Ba8Sn4S15 in Pca21, no. 29
functional: PBE0
calculated band gap Eg: 3.7 eV
observed: band gap = 2.31 eV (orthorhombic)

cubic Li2S
functional: MS2
calculated band gap Eg: 3.9 eV

BiPS4 in Ibca, no. 73, geometry optimized at the r²SCAN+rVV10 level
functional: PBE0
calculated band gap Eg: 3.0 eV

tetragonal TlS in I4/mcm, no. 140, geometry optimized at the r²SCAN+rVV10 level
functional: DD-RSH-CAM with spin-orbit coupling
calculated band gap Eg: 1.2 eV
observed: band gap = 0.9 eV

Sc3CrO6 in R-3, no. 148
functional: BLYP
calculated band gap Eg: 2.1 eV

tetragonal KN3
functional: r²SCANh
calculated band gap Eg: 5.5 eV

sulvanite Cu3NbSe4 in P-43m, no. 215, at the r2SCAN geometry
functional: PBEsol-1/2
calculated band gap Eg: 2.2 eV
observed: band gap = 2.17 eV (powder, diffuse reflectance edge)

Pd(IO3)2 in Pbca, no. 61, geometry optimized at the r²SCAN+rVV10 level
functional: QSGW
calculated band gap Eg: 4.1 eV

Tb3Fe5O12 in Ia-3d, no. 230
functional: vdW-DF-cx
remark: 4f levels left out
calculated band gap Eg: 0.6 eV

ZnAl2O4 spinel in Fd-3m, no. 227
functional: HSE06+D3
calculated band gap Eg: 6.2 eV

Rb2Cu2TiS4 in P42/mcm, no. 132, at the r2SCAN geometry
functional: HSE06 with spin-orbit coupling
calculated band gap Eg: 2.6 eV
observed: optical gap = 2.19 eV (at an unstated temperature, from optical measurements)

K2Sn2S5 in C2/c, no. 15
functional: r²SCAN0
calculated band gap Eg: 3.4 eV
observed: band gap = 2.36 eV (monoclinic)